GGA-PBE run on cubic potassium fluorosilicate (Fm-3m, no. 225), +1.6% uniaxial strain along [001], other dimensions held finished: static dielectric constant = 6.4
GFN1-xTB (tight binding) run on InGa2As3 (I-4m2, no. 119), +1.2% biaxial strain in the (001) plane finished: cell volume per atom = 24.8 Å^3/atom
GGA-PBEsol run on SrPbTiSnO6 (P4mm), on the lattice of BaSrTiSnO6 (remark: doubtful) finished: conduction-band effective mass = 0.72 m_e
r²SCAN run on Hf2ZrTiO8 (C222, no. 21) finished: formation energy = -3.71 eV atom⁻¹
HSE run on TiVS3Se (P3m1, no. 156), on the lattice of TiMoS3Se finished: maximum atom-resolved spin moment = 1.170 Bohr magnetons
GGA-PBE run on Sc2Al2Sn (P4/mbm, no. 127) finished: formation energy = -0.42 eV atom⁻¹
LAK run on ZrTiS4 (R-3m, no. 166) finished: calculated band gap = 0.00 eV
HSE06@PBE run on cubic perovskite cesium cadmium fluoride (Pm-3m, no. 221), +2% biaxial strain in the (001) plane, other dimensions held finished: calculated smallest direct gap = 6.483 eV
r²SCAN run on TiHf2NbO8 (P2), +1.5% uniaxial strain along [010], other dimensions held (remark: doubtful: the average over energy may be far from the value at the Fermi level itself, and can even change the other way) finished: average DOS within approximately ±0.4 eV of the Fermi level = 0.222 states/eV per atom, DOS spin polarization near E_F = 82.07 %
rev-vdW-DF2 run on Cu2WS2Se2 (P2, no. 3), +3% uniaxial strain along [010] (remark: doubtful) finished: strain averaged over the two transverse directions = -0.443 %
r²SCAN run on Al4PSb3 (Pmm2), +2% biaxial strain in the (001) plane (remark: doubtful) finished: direction-averaged hole mass m_h (harmonic mean) = 0.233 m_e
GGA-PBEsol run on Ga3AlIn2N6 (P31m, no. 157) finished: direction-averaged hole mass m_h (harmonic mean) = 0.381 m_e, Voigt–Reuss–Hill shear modulus = 85.35 GPa, Hill Young's modulus E_H = 219.2 GPa, C11 = 290.2 GPa, C12 = 117.5 GPa
GFN1-xTB (tight binding) run on SiSn (Cm, no. 8), -0.75% uniaxial strain along [010] finished: cell volume per atom = 26.7 Å^3/atom
PET-OMat-S (machine-learned potential) run on InAlB2N4 (Pm, no. 6), +3% biaxial strain in the (010) plane finished: energy difference ΔE with respect to the unstrained lattice = 23.39 meV/atom, mean in-plane stress σ_∥ (positive = tensile) = 11.20 GPa
rev-vdW-DF2 run on Au2PbSnS5 (P3m1, no. 156) finished: average DOS within approximately ±0.2 eV of the Fermi level = 0.544 states/eV per atom
r²SCAN run on LaIr3Si2 (P6/mmm, no. 191), -3% biaxial strain in the (0001) plane, other dimensions held (remark: doubtful) finished: average DOS within approximately ±0.2 eV of the Fermi level = 0.308 states/eV per atom
GGA-PBEsol run on Fe2Pt3Ni3 (P-4m2, no. 115) (remark: doubtful) finished: average DOS within approximately ±0.2 eV of the Fermi level = 0.885 states/eV per atom
GGA-PBEsol run on SnHfSiO6 (P2, no. 3), -1.5% uniaxial strain along [010] finished: calculated smallest direct gap = 3.621 eV
GGA-PBEsol run on lead pyrophosphate (Pb2P2O7) (P21/c, no. 14), +3% biaxial strain in the (001) plane finished: length of lattice vector a = 5.273 Å, unit-cell parameter b = 10.47 Å, c-axis lattice parameter = 7.149 Å, crystal density = 5.415 g/cm^3, mean distance to the closest neighbouring atom = 1.666 Å, minimum first-shell distance around P = 1.517 Å; vs measured: unstrained Pb2P2O7 (P-1): density 6.52 g/cm³
r2SCAN+rVV10 run on WMoTe4 (P-6m2, no. 187) finished: conduction-band effective mass = 0.46 m_e
GFN1-xTB (tight binding) run on wurtzite GaP (P63mc) finished: cell volume per atom = 22.5 Å^3/atom; vs measured: GaP (F-43m): volume 20.24 Å³/atom (diffraction)
rev-vdW-DF2 run on PdSeS (Pca21, no. 29), +2% biaxial strain in the (001) plane finished: cell volume per atom = 19.9 Å^3/atom
GGA-PBE run on TaZn2 (Fd-3m, no. 227), +0.5% uniaxial strain along [111] finished: calculated band gap = 0.00 eV
GGA-PBE run on PtPd2NiGe4 (Pm, no. 6) finished: average DOS within approximately ±0.2 eV of the Fermi level = 0.320 states/eV per atom